Within r2SCAN, YBa3 (P-6m2) is found to have a volume per atom of 52.0 Å³ per atom.
In2Sc4AsTe (Cmmm) was studied in HSE06, where its volume per atom equals 24.2 Å³ per atom.
AlCu2Ni (P4/mmm) was studied in vdW-DF3-opt1, where its volume per atom equals 11.6 Å³ per atom.
Within PET-OMAD-S (machine-learned potential), Pd6ZrSb (P4/mmm) is found to have a volume per atom of 15.8 Å³ per atom.
AuIn4Sb5 (Imm2) was studied in HSE12s, where its volume per atom equals 33.8 Å³ per atom.
ordered Zn0.5Hg0.5Te0.5Se0.5 (Cm) was studied in PBEsol, where its volume per atom equals 28.0 Å³ per atom.
Within LDA, IrTiGe (F-43m) is found to have a volume per atom of 16.8 Å³ per atom.
Within PET-OMAD-S (machine-learned potential), Mg3SrS4 (P4/mmm) is found to have a volume per atom of 20.1 Å³ per atom.
cubic antiperovskite SnCa3O was studied in PBEsol, where its volume per atom equals 21.8 Å³ per atom. Experiment gives it a volume of 22.59 Å³/atom (diffraction).
ordered PbSe0.25Te0.75 (Cmmm) was studied in r2SCAN, where its volume per atom equals 33.5 Å³ per atom.
Within PET-MAD-S 1.6+D3(BJ) (machine-learned potential), silicon(IV) oxide (I-42d) is found to have a volume per atom of 14.6 Å³ per atom. In experiments on SiO2 (P3221), the volume is 12.56 Å³/atom (298 K, diffraction).
Within PBEsol, Al2CuIr (Fm-3m) is found to have a volume per atom of 13.3 Å³ per atom.